formula	symmetry	method	result	experiment
BiAsTe3	P2_1/m	strained cells' stresses (r²SCAN+rVV10)	longitudinal elastic constant supplied to AMSET 48 GPa	-
Li2SnTeO6	Pnn2	HSE06	calculated direct band gap 4.32 eV; calculated band-gap energy (incl. SOC) 4.32 eV; volumetric mass density 5.43 g/cc; formation energy with respect to competing phases -8 meV/atom	band gap 4.0 eV